Calculated properties

tetragonal Ba$_{3}$Sc$_{2}$Cr$_{2}$As$_{2}$O$_{5}$ (I4/mmm) by SOGGA => net magnetic moment 0.00 μB per atom
tetragonal HfCdMg$_{2}$ (P4/mmm) by DFT (PBEsol) => formation energy 0.03 eV per atom
tetragonal PdCoSn (P4/nmm) by r2SCAN meta-GGA (remark: doubtful) => formation energy -0.08 eV per atom
trigonal CdMg$_{2}$ZnS$_{4}$ (P3m1) by SevenNet-l3i5 (machine-learned potential) => elastic constant C44 16.51 GPa, Poisson's ratio (Hill average) 0.349, longitudinal speed of sound in a polycrystal 5.104 km/s, transverse speed of sound in a polycrystal 2.456 km/s, elastic Debye temperature 288.6 K
Cu2HgSiSeTe3 (Cm), +1% biaxial strain in the (100) plane by r2SCAN meta-GGA => lattice constant a 8.553 Å, lattice constant b 8.672 Å, lattice constant c 7.234 Å, density 6.291 g/cm³, mean distance to the nearest neighbour 2.506 Å, shortest distance from Hg to its first shell of neighbours 2.818 Å
orthorhombic MoNi$_{3}$ (Pmmn), +1.6% biaxial strain in the (001) plane by EAM (force field) => energy relative to the unstrained cell 3.390 meV/atom, mean in-plane stress, positive in tension 2.788 GPa
NiTi (P-3), +2.25% shear strain between [0001] and [1-100] by HSE06 hybrid DFT => calculated band gap 0.00 eV [expt.: unstrained NiTi (phase not stated): band gap 0 eV (metallic, no gap)]
monoclinic BiSbSeTe$_{2}$ (C2), at 2 GPa by B3LYP => calculated band gap 0.00 eV
C2H6Cl5TaTe (Cmc21) by r2SCAN+D3(BJ) => hole mass (harmonic mean over directions) 1.797 m_e
alpha-Ti (P63/mmc) by PET-OMat-S (machine-learned potential) => volume 17.3 Å³ per atom [expt.: volume 17.66 Å³/atom (diffraction)]
tetragonal CaAu$_{4}$In$_{2}$ (I4/mmm), -3% biaxial strain in the (100) plane by r2SCAN meta-GGA => volume 20.2 Å³ per atom
1T-NbS$_{2}$ (P$\bar{3}$m1) by rVV10 => density of states within about 0.2 eV of the Fermi level 0.652 states/eV per atom, mean Fermi velocity 4.136 10⁵ m/s
rhombohedral In$_{4}$As$_{3}$Sb (R3m) by r2SCAN meta-GGA => calculated band gap 0.00 eV
TeS2 (P63/mmc) by rev-vdW-DF2 => energy relative to the P212121 structure 114.5 meV/atom
orthorhombic SnSi$_{2}$O$_{6}$ (C222), P2 order with 33% unlike pairs by HSE06 hybrid DFT (remark: doubtful: a label or description may not fit the structure that was computed) => calculated band gap 4.57 eV
tetragonal ScPt$_{6}$Zn (P4/mmm) by DFT (PBEsol) => formation energy -0.71 eV per atom
tetragonal W$_{3}$Ru$_{4}$Ti (I4/mmm) by r2SCAN meta-GGA => density 14.10 g/cm³, mean distance to the nearest neighbour 2.642 Å, lattice constant a 4.135 Å, lattice constant c 13.83 Å, mean distance from the W site to its first shell of neighbours 2.854 Å
Co2Cu3NiAl6 (Pm), +3% uniaxial strain along [001] by r2SCAN meta-GGA => volume 12.3 Å³ per atom
cubic LiNbIrGa (F$\bar{4}$3m) by PET-OMAD-S (machine-learned potential) => lowest optical phonon at the zone centre (negative if imaginary) 170.4 cm⁻¹
monoclinic SnReSe$_{4}$ (C2/m) by r2SCAN+rVV10 => lattice constant a 13.44 Å, lattice constant b 3.726 Å, lattice constant c 6.649 Å, density 7.088 g/cm³, mean distance to the nearest neighbour 2.572 Å, β of the conventional cell 119.2 °
tetragonal Rh$_{4}$CuAl$_{5}$ (P4/mmm), +2.4% biaxial strain in the (001) plane, other dimensions held by HSEsol => calculated band gap 0.00 eV
Nb5Pb (Cmmm) by HSE06 hybrid DFT => volume 18.6 Å³ per atom
trigonal HfTiS$_{4}$ (P$\bar{3}$m1) by r2SCAN+rVV10 => mean electron effective mass 1.06 electron masses
tetragonal ZrSnSi$_{2}$O$_{8}$ (I$\bar{4}$), -1.5% biaxial strain in the (001) plane by MS-B86bl => mean electron effective mass 0.47 electron masses